Within PBEsol, Ta2NbPO10 (Pmm2) (using the Ta2NbVO10 cell parameters) is found to have a computed E_g^dir of 0.728 eV.
Ti2N2O (Cmc2_1) was studied in HSE06, where its computed E_g^dir equals 3.376 eV.
Within PBE, B1 BaSe (at 1.5 GPa) is found to have a computed E_g^dir of 2.050 eV. As measured, BaSe (NaCl structure, Fm-3m) at ambient pressure has a smallest direct gap of 3.66 eV (2 K, at X).
rock salt MgTe ((001) in-plane biaxial strain of +0.5%) was studied in GW (G0W0 from PBE), where its computed E_g^dir equals 3.097 eV. When unstrained MgTe (F-43m) is measured, the band gap is 3.5 eV (quoted in the Experimental column of Table 1).